DFT results

GGA-PBEsol run on Co2Ni3Si10 in Immm, -1.5% uniaxial strain along [100] (remark: doubtful: the average over energy may be far from the value at the Fermi level itself, and can even change the other way) finished: mean density of states in a window of roughly ±0.4 eV centred on EF = 0.166 states/eV per atom
GGA-PBEsol run on kalsilite (KAlSiO4) in P63, +2% biaxial strain in the (0001) plane finished: calculated direct band gap = 4.435 eV
rigid-ion Morse (force field) run on GeSiO4 in Cmmm, -2.4% uniaxial strain along [100] finished: energy difference ΔE with respect to the unstrained lattice = 5.930 meV per atom, uniaxial stress (tension positive) = -9.153 GPa
GGA-PBE run on AlGaSb2 in Cm, no. 8, +1.2% [100] uniaxial strain finished: direction-averaged hole mass mh (harmonic mean) = 0.111 m_e
PW91 run on gallium vanadate (GaVO4) in Cmmm, no. 65 finished: average volume per atom = 10.3 Å³ per atom
GGA-PBE run on hafnium silicate (HfSiO4) in Cmmm, no. 65, +0.75% [001] uniaxial strain finished: cell parameter a = 6.348 Å, lattice parameter b = 6.559 Å, c-axis length = 2.994 Å, density = 7.210 g/cm³, average nearest-neighbor distance = 1.863 Å, minimum distance from Hf to its nearest neighbors = 2.048 Å [experimental value: unstrained HfSiO4 (hafnon, zircon type, I41/amd): density = 7 g/cm³]
MACE-MPA-0 (machine-learned potential) run on MoCrN2 in P-3m1, no. 164 finished: C44 = 173.9 GPa
GGA-PBE run on Sc2GeHfO7 in Cm, no. 8, under biaxial strain of -1% in the (001) plane finished: energy difference ΔE with respect to the unstrained lattice = 2.072 meV per atom, direction-averaged in-plane stress σip (positive for tension) = -2.187 GPa, direction-averaged hole mass mh (harmonic mean) = 3.289 m_e
PET-OMat-S (machine-learned potential) run on Li2GeTeO6 in R3, +2% biaxial strain in the (0001) plane finished: average volume per atom = 10.1 Å³ per atom
PET-OMat-S (machine-learned potential) run on HfZrO4 in P-4m2, -1% biaxial strain in the (001) plane finished: energy difference ΔE with respect to the unstrained lattice = 4.011 meV per atom, direction-averaged in-plane stress σip (positive for tension) = -5.685 GPa
GGA-PBE run on fcc chromium dihydride (remark: not the ground state) finished: Debye temperature ΘD from the average sound velocity = 814.9 K
SevenNet-l3i5 (machine-learned potential) run on TaW3Si5 in Cm, no. 8 finished: ΔHf = -0.30 eV/atom
WC run on Mn2PtRu in F-43m, no. 216 (remark: not the ground state; doubtful) finished: mean density of states in a window of roughly ±0.2 eV centred on EF = 1.406 states/eV per atom, mean Fermi speed = 2.340 10⁵ m/s, spin polarization P close to the Fermi level = 12.40 %, largest local magnetic moment (spin contribution) = 2.916 μB
GGA-PBE run on VWCr2N2 in P4mm, on the lattice of NbWCr2N2 (remark: doubtful) finished: mean density of states in a window of roughly ±0.2 eV centred on EF = 0.517 states/eV per atom
GGA-PBE run on AgNaClBr in R3m, no. 160, +3% (0001) biaxial strain, out-of-plane dimension fixed finished: energy difference ΔE with respect to the unstrained lattice = 7.203 meV per atom, direction-averaged in-plane stress σip (positive for tension) = 1.609 GPa
GGA-PBEsol run on rock-salt strontium selenide in Fm-3m, no. 225 finished: calculated band-gap energy = 2.13 eV [experimental value: band gap = 3.81 eV (single crystal, optical spectra)]